First-principles data

- Sc2InAlGaN5 (Cm): GGA-PBE average electron effective mass 0.56 m0
- PdSeS (Pca21, No. 29), neutral S antisite on the Se site, 24-site supercell: rev-vdW-DF2 average outward displacement of the defect's nearest neighbors -0.053 Å, largest atomic shift in the host crystal 0.071 Å
- Bi2FeRuO6 (R3): GGA-PBE volume per atom 12.8 Å^3/atom
- AlInHgO4(11-20) surface (R3m, No. 160), 6.7 Å slab: GGA-PBE mean nearest-neighbor separation 1.934 Å, z_max − z_min of the slab's atomic positions 6.386 Å, shortest interatomic contact 1.770 Å
- Al2YLaO6 (R32, No. 155), neutral vacant La site, 40-site supercell: GGA-PBEsol total spin magnetic moment of the cell 2.979 μB, maximum site-projected spin moment 0.321 μB
- TiSnS3Se (Ima2), neutral Sn-on-Se antisite, 24-atom cell, from the pure elements: GGA-PBEsol (remark: doubtful: it includes the strain energy of another functional's geometry) ΔEf 0.11 eV
- germanium monosulfide, Pb atom occupying a Ge lattice site in a sheet, 1 of 16 replaced: PBEsol+D3 (remark: doubtful) CBM depth below vacuum 3.52 eV
- Al3GaAs4 (Amm2, No. 38): PET-OMAD-S (machine-learned potential) volume per atom 22.9 Å^3/atom
- zinc-blende cadmium selenide: GGA-PBEsol volume per atom 28.2 Å^3/atom; vs experiment: CdSe (P63mc): volume 28.05 Å³/atom (diffraction)
- WNi (P4/mmm), (110) surface, 9.3 Å film: DFT-LDA (remark: doubtful: it includes the strain energy of another functional's geometry) γ_surf 3.23 J m⁻²
- IrSbTe(100) surface (Pca21, No. 29), 6.4 Å slab: GGA-PBEsol mean nearest-neighbor separation 2.584 Å, z_max − z_min of the slab's atomic positions 4.746 Å, shortest interatomic contact 2.566 Å
- Al2GaAs3 (Cm, No. 8), Cd atom occupying an Al lattice site, 1 of 10 replaced: r2SCAN meta-GGA calculated width of the largest electronic gap close to EF 1.675 eV, calculated gap between the highest occupied and lowest unoccupied levels 0.000 eV